AgF2 (argentic fluoride) [I4/mcm]; PET-MAD-S 1.6 (machine-learned potential); volume 13.9 Å³ per atom; vs lab value: AgF2 (Pbca): volume = 13.59 Å³/atom (diffraction)
CoCu3 [P-6m2]; MACE-MPA-0 (machine-learned potential); volume 11.7 Å³ per atom
FeAsSe [P21/c]; GGA-PBEsol; volume 15.3 Å³ per atom
NaLi2TeF [P4/mmm]; HSE; volume 16.9 Å³ per atom
Sc5ZrRu6 [Immm]; r²SCAN; volume 16.4 Å³ per atom
Li3Ta2NbCo3Al3 [Imm2]; r²SCAN+rVV10; volume 12.8 Å³ per atom
Li3ZnSc8Ni4 [I4/mmm]; PET-OMat-S (machine-learned potential); volume 18.2 Å³ per atom
Ag2Cu3In [Cm]; SevenNet-l3i5 (machine-learned potential); volume 15.6 Å³ per atom
Ti2MnFe [Fm-3m]; r²SCAN (remark: doubtful); volume 13.0 Å³ per atom
YScIr [Pnma]; GGA-PBEsol; volume 21.2 Å³ per atom
BaCaSnSb2 [C2]; GGA-PBEsol; volume 31.9 Å³ per atom
Hf4Mn [I4/m]; GGA-PBEsol; volume 19.0 Å³ per atom
Co3CuAl4 [P4/mmm]; MACE-MPA-0 (machine-learned potential); volume 11.9 Å³ per atom
Ca6SeS5 [C2/m]; PET-OMat-S (machine-learned potential); volume 23.9 Å³ per atom
ScZr7 [Immm]; PET-OMAD-S (machine-learned potential); volume 22.5 Å³ per atom
W2Co2Cu3Ni [Fmmm]; HSEsol (remark: doubtful: it relaxed to a cell whose proportions differ from the given one's by over 8%); volume 11.9 Å³ per atom